Simulation summary

Compound, Space group, System, Method, Calculated E_g (direct) [eV], experiment
Cu2GeSe3, Cmc21, "(110) surface, 11.7 Å film", HISS, 1.849, bulk Cu2GeSe3 (Imm2): band gap = 0.78 eV